| compound | space group | method | calculated smallest direct gap [eV] | crystallographic density Dx [g/cm³] | ΔE vs. competing phases [meV atom⁻¹] | expt. |
|---|---|---|---|---|---|---|
| Ti3La4O12 | P21/c | r2SCANh | 4.24 | 5.95 | 52 | Ti3La4O12 (R-3): band gap = 3.95 eV (powder, diffuse reflectance onset) |